Relaxed structures from a DFT study of interstitial H in PbZrO3 (Pbam)

They can include metastable forms and reference structures, such as a clean host or a free molecule. Learned potentials proposed many of the starting structures, and made any amorphous part.

A periodic cell (1 H, 48 O, 16 Pb and 16 Zr atoms, net moment 1 μB), relaxed in DD-RSH-CAM with forces of up to 0.25 eV/Å left:
81
Lattice="-5.9157 0 8.2202 5.9157 0 8.2202 0 11.8259 0" pbc="T T T"
O 0.229 2.82 1.87
O -0.246 9.029 1.886
O 0.064 5.985 2.231
O 0.021 0.009 2.368
H -0.176 5.705 3.139
Pb 1.077 1.523 4.077
O -1.271 1.764 4.118
O 1.682 4.149 4.104
Pb -1.867 4.247 4.119
Pb 1.92 7.547 4.09
O -1.661 7.706 4.115
O 1.303 10.039 4.11
Pb -1.081 10.297 4.125
O 0.032 0.012 5.852
O -2.937 5.884 5.886
O 3.004 5.899 5.917
O -2.919 11.78 6.044
O 3.001 11.795 6.048
Zr 1.427 4.481 6.127
Zr -1.404 7.344 6.142
Zr -4.365 10.39 6.15
Zr -1.54 1.409 6.184
Zr 4.371 1.441 6.164
O 0.093 6.008 6.204
Zr 1.556 10.405 6.169
O 3.161 3.08 6.349
O -3.219 8.692 6.286
O 2.718 8.707 6.281
O -0.222 9.019 6.329
O 0.159 2.875 6.388
O -2.808 3.011 6.44
Pb 1.738 7.442 8.088
O -1.177 1.219 8.221
O 4.71 1.257 8.221
Pb -4.769 1.644 8.188
Pb 1.15 1.689 8.219
Pb -1.783 4.286 8.157
Pb 4.07 4.29 8.23
O 1.78 4.64 8.205
O -4.165 4.662 8.229
O 4.137 7.236 8.226
O -1.781 7.302 8.202
Pb -4.095 7.516 8.219
Pb -1.138 10.175 8.206
Pb 4.788 10.233 8.207
O -4.714 10.493 8.214
O 1.194 10.517 8.217
O 0.179 2.846 9.998
O -2.749 3.056 10.04
O 3.134 3.057 10.103
O 2.727 8.731 10.131
O -0.235 9.047 10.107
O 0.032 5.975 10.231
O -3.194 8.719 10.163
Zr -1.515 1.411 10.268
Zr 4.365 1.424 10.266
Zr -4.337 4.375 10.259
Zr 1.396 4.503 10.299
Zr -1.406 7.353 10.259
Zr 4.346 7.478 10.261
Zr -4.364 10.397 10.276
Zr 1.532 10.396 10.274
O -2.937 11.814 10.39
O 2.982 11.797 10.387
O -2.902 5.892 10.527
O 0.038 0.039 10.615
O 2.976 5.879 10.594
Pb 1.081 1.567 12.338
O -1.278 1.841 12.326
O 1.146 4.237 12.324
O -1.612 7.669 12.329
O 1.29 10.026 12.328
Pb -1.082 10.246 12.349
Pb -1.733 4.389 12.406
Pb 1.841 7.445 12.428
O 0.039 0.039 14.064
Zr 1.409 4.475 14.362
O 0.041 5.971 14.369
Zr -1.407 7.352 14.4
O -0.242 9.048 14.533
O 0.179 2.838 14.631

A periodic cell (48 O, 16 Pb and 16 Zr atoms), relaxed in HSE06:
80
Lattice="-5.9157 0 8.2202 5.9157 0 8.2202 0 11.8259 0" pbc="T T T"
O -0.015 11.793 1.698
Zr 1.424 4.463 2.039
Zr -1.424 7.32 2.039
O 0.23 2.788 2.07
O -0.004 5.889 2.146
O -0.229 8.995 2.062
O -1.205 1.427 4.11
Pb 1.18 1.782 4.109
O 1.629 4.127 4.109
Pb -1.841 4.41 4.11
Pb 1.843 7.36 4.114
O -1.633 7.665 4.11
Pb -1.181 10.008 4.112
O 1.194 10.35 4.109
O -2.961 5.899 5.788
O 2.952 5.9 5.794
Zr -1.534 1.416 6.149
Zr 4.377 1.408 6.148
O 0.226 2.792 6.149
O -0.001 5.891 6.074
Zr 1.543 10.378 6.145
O -2.733 3.086 6.185
O 3.188 3.091 6.194
Zr 1.424 4.46 6.181
Zr -1.421 7.32 6.182
O -3.177 8.713 6.2
O 2.736 8.71 6.201
O -0.232 8.996 6.153
Zr -4.385 10.38 6.154
O -2.96 11.813 6.242
O 2.949 11.817 6.207
O -0.014 11.794 6.52
Pb -4.808 1.476 8.197
O -1.333 1.739 8.222
O 4.585 1.738 8.218
Pb -1.77 4.089 8.23
Pb 4.144 4.089 8.209
O -4.155 4.457 8.221
O 1.76 4.457 8.22
O -1.753 7.321 8.219
O 4.164 7.32 8.221
Pb -4.133 7.701 8.226
Pb 1.785 7.701 8.217
O -4.598 10.057 8.224
O 1.315 10.057 8.214
Pb -1.108 10.323 8.177
Pb 1.11 1.475 8.254
Pb 4.806 10.318 8.27
O -0.005 11.812 9.927
O -2.723 3.094 10.248
O -3.177 8.712 10.237
O 2.746 8.72 10.232
O -2.972 11.822 10.231
O 2.949 11.818 10.194
Zr -1.539 1.409 10.292
Zr 4.379 1.415 10.292
O 0.238 2.786 10.268
O 3.185 3.087 10.254
Zr 1.424 4.467 10.261
Zr -1.418 7.329 10.259
O -0.211 8.985 10.309
Zr -4.372 10.377 10.296
Zr 1.53 10.376 10.288
O -0.013 5.882 10.356
O -2.966 5.901 10.647
O 2.953 5.9 10.649
O -1.195 1.464 12.33
Pb 1.183 1.778 12.332
O 1.614 4.125 12.329
Pb -1.837 4.409 12.326
Pb 1.844 7.384 12.342
O -1.642 7.658 12.331
Pb -1.171 10.003 12.336
O 1.211 10.369 12.33
O -0.004 5.888 14.301
O -0.215 8.986 14.348
O 0.233 2.79 14.392
Zr 1.424 4.463 14.4
Zr -1.418 7.325 14.403
O -0.002 11.813 14.727

A periodic cell (48 O, 16 Pb and 16 Zr atoms), relaxed in DD-RSH-CAM:
80
Lattice="-5.9157 0 8.2202 5.9157 0 8.2202 0 11.8259 0" pbc="T T T"
O 0.203 2.833 1.995
O 0.003 5.916 1.996
O -0.228 9.004 2.039
Zr 1.406 4.485 2.078
Zr -1.418 7.331 2.074
O -0.007 11.817 2.375
O -1.308 1.743 4.114
Pb -1.809 4.078 4.106
O 1.74 4.445 4.113
O -1.745 7.384 4.112
Pb 1.803 7.731 4.085
O 1.313 10.08 4.107
Pb -1.081 10.309 4.096
Pb 1.079 1.485 4.19
O 0.013 0.013 5.828
O 2.945 0.005 6.088
O -2.738 3.092 6.133
O 3.178 3.091 6.127
Zr 1.415 4.492 6.146
Zr -1.414 7.333 6.147
O -3.187 8.727 6.135
O 2.743 8.735 6.138
O -2.947 11.813 6.122
Zr -1.557 1.422 6.188
Zr 4.382 1.414 6.182
O 0.236 2.81 6.18
O 0.002 5.914 6.239
O -0.227 9.01 6.194
Zr -4.375 10.41 6.185
Zr 1.545 10.393 6.184
O -2.96 5.915 6.496
O 2.957 5.908 6.523
O -1.209 1.473 8.221
O 4.682 1.462 8.221
Pb -4.773 1.826 8.219
Pb 1.155 1.815 8.218
O -4.258 4.176 8.221
O 1.643 4.155 8.22
Pb -1.885 4.429 8.22
Pb 4.048 4.402 8.201
Pb -4.04 7.413 8.223
Pb 1.883 7.403 8.225
O -1.644 7.66 8.221
O 4.282 7.662 8.221
Pb -1.154 10.007 8.221
Pb 4.762 10.002 8.225
O -4.704 10.328 8.22
O 1.211 10.359 8.22
O -2.958 5.913 9.945
O 2.955 5.911 9.921
O 0.003 5.914 10.2
O -0.228 9.01 10.244
Zr -1.557 1.421 10.252
Zr 4.379 1.416 10.257
O 0.234 2.811 10.265
O -2.738 3.092 10.307
O 3.17 3.085 10.325
Zr 1.419 4.492 10.292
Zr -1.413 7.332 10.294
O -3.19 8.725 10.304
O 2.74 8.735 10.299
Zr -4.375 10.409 10.256
Zr 1.544 10.392 10.256
O -2.946 11.811 10.319
O 2.947 0.003 10.353
O 0.013 0.015 10.614
Pb 1.082 1.49 12.239
O -1.31 1.744 12.327
Pb -1.808 4.079 12.329
O 1.737 4.447 12.329
O -1.744 7.381 12.328
O 1.313 10.08 12.333
Pb -1.08 10.309 12.348
Pb 1.804 7.731 12.359
O -0.008 11.815 14.067
Zr 1.407 4.487 14.362
O -0.003 5.912 14.449
Zr -1.418 7.335 14.367
O -0.225 9.002 14.398
O 0.203 2.834 14.45

A periodic cell (1 H, 48 O, 16 Pb and 16 Zr atoms, charge -2, net moment 1 μB), relaxed in HSE06 with forces of up to 0.13 eV/Å left:
81
Lattice="-5.9157 0 8.2202 5.9157 0 8.2202 0 11.8259 0" pbc="T T T"
O 0.123 2.885 1.794
O -0.227 9.059 1.987
Zr 1.414 4.418 2.062
Zr -1.407 7.348 2.09
O 0.109 5.986 2.189
O 0.118 0.103 2.309
Pb 1.909 7.412 3.98
Pb 1.101 1.399 4.14
O -1.291 1.759 4.105
O 1.634 4.124 4.121
O 1.389 10.118 4.094
Pb -1.824 4.473 4.222
O -1.617 7.69 4.177
Pb -1.143 10.094 4.165
O -2.908 5.875 5.755
O 0.111 0.102 5.905
O 3.048 5.858 5.858
Zr 4.374 1.42 6.148
O -0.25 9.121 6.115
O -2.887 11.753 6.089
O 3.004 11.77 6.113
Zr -1.534 1.415 6.16
Zr 1.425 4.46 6.154
O 0.014 5.923 6.151
Zr 1.561 10.335 6.165
Zr -4.383 10.373 6.163
O -2.782 3.073 6.287
O 2.781 8.698 6.298
O 0.171 2.874 6.374
Zr -1.401 7.393 6.419
O -3.218 8.655 6.358
O 3.1 3.001 6.451
O 4.731 1.165 8.219
O -1.263 1.413 8.22
Pb -4.814 1.526 8.219
Pb 1.126 1.603 8.219
Pb -1.764 4.235 8.217
Pb 4.113 4.238 8.217
O -4.189 4.648 8.218
O 1.771 4.679 8.219
O -2.202 6.668 8.218
O 4.406 7.287 8.219
Pb -4.36 7.358 8.219
Pb 1.813 7.386 8.217
H -0.317 7.804 8.219
Pb -1.193 10.103 8.218
Pb 4.709 10.177 8.219
O 1.222 10.322 8.218
O -4.766 10.535 8.218
O 3.101 3.003 9.986
Zr -1.404 7.394 10.018
O 0.171 2.873 10.067
O -2.783 3.073 10.15
O -3.218 8.655 10.082
O 2.784 8.699 10.138
Zr -1.535 1.415 10.278
Zr 4.373 1.42 10.29
Zr 1.424 4.46 10.282
O 0.013 5.922 10.285
O -0.245 9.115 10.323
Zr 1.561 10.334 10.272
Zr -4.384 10.373 10.273
O -2.886 11.751 10.347
O 3.003 11.771 10.325
O 0.108 0.1 10.531
O 3.045 5.862 10.579
O -2.91 5.874 10.681
Pb -1.824 4.475 12.211
Pb 1.101 1.399 12.296
O -1.292 1.759 12.334
O 1.635 4.125 12.315
O -1.618 7.688 12.262
Pb -1.141 10.093 12.271
O 1.389 10.118 12.343
Pb 1.91 7.415 12.455
O 0.116 0.1 14.127
O 0.112 5.989 14.249
Zr -1.409 7.347 14.348
Zr 1.415 4.419 14.374
O -0.228 9.058 14.451
O 0.124 2.885 14.642

A periodic cell (1 H, 48 O, 16 Pb and 16 Zr atoms, charge -2, atomic moments summing to 0.6 μB), relaxed in r2SCAN:
81
Lattice="-5.9157 0 8.2202 5.9157 0 8.2202 0 11.8259 0" pbc="T T T"
O -0.116 8.94 1.771
O 0.244 2.751 1.96
Zr 1.413 4.468 2.094
Zr -1.43 7.406 2.066
O -0.115 5.832 2.218
O -0.118 11.722 2.348
Pb -1.878 4.424 4.004
O -1.401 1.749 4.091
O -1.631 7.744 4.123
O 1.295 10.021 4.102
Pb -1.155 10.419 4.136
Pb 1.172 1.696 4.165
O 1.62 4.117 4.18
Pb 1.772 7.338 4.218
O 2.913 5.952 5.747
O -3.045 5.971 5.831
O -0.11 11.731 5.873
O -3.004 0.057 6.1
O 2.885 0.081 6.062
O 0.261 2.698 6.127
O -0.015 5.907 6.129
Zr -4.385 10.396 6.145
Zr -1.548 1.499 6.162
Zr 4.391 1.465 6.166
Zr -1.436 7.377 6.156
Zr 1.524 10.411 6.157
O -2.776 3.138 6.316
O 2.78 8.754 6.311
O 3.226 3.174 6.39
Zr 1.417 4.433 6.418
O -0.173 8.963 6.394
O -3.098 8.822 6.482
O 4.782 1.221 8.218
O -1.197 1.448 8.219
Pb -4.666 1.585 8.215
Pb 1.24 1.716 8.218
H 0.333 4.028 8.221
Pb -1.798 4.476 8.218
Pb 4.393 4.497 8.216
O -4.393 4.612 8.218
O 2.209 5.181 8.219
O -1.781 7.093 8.22
O 4.206 7.154 8.219
Pb -4.166 7.549 8.22
Pb 1.725 7.589 8.22
Pb -1.172 10.259 8.219
Pb 4.77 10.318 8.221
O 1.252 10.462 8.217
O -4.747 10.723 8.218
O 3.228 3.175 10.046
Zr 1.417 4.432 10.019
O -3.098 8.822 9.957
O -0.173 8.963 10.042
O -2.773 3.139 10.123
O 2.782 8.756 10.127
O -3.003 0.056 10.338
Zr -1.548 1.498 10.275
Zr 4.391 1.465 10.27
O 0.266 2.693 10.308
O -0.014 5.905 10.311
Zr -1.435 7.376 10.282
Zr -4.385 10.396 10.291
Zr 1.523 10.412 10.278
O 2.884 0.081 10.374
O -3.047 5.973 10.606
O -0.112 11.73 10.565
O 2.91 5.954 10.692
Pb 1.771 7.338 12.221
Pb 1.171 1.692 12.272
O -1.398 1.752 12.345
O 1.62 4.115 12.256
O -1.632 7.744 12.315
O 1.295 10.022 12.333
Pb -1.156 10.416 12.302
Pb -1.876 4.425 12.431
O -0.117 11.723 14.087
O -0.113 5.835 14.217
Zr 1.413 4.468 14.341
Zr -1.43 7.407 14.374
O 0.242 2.752 14.477
O -0.118 8.943 14.665
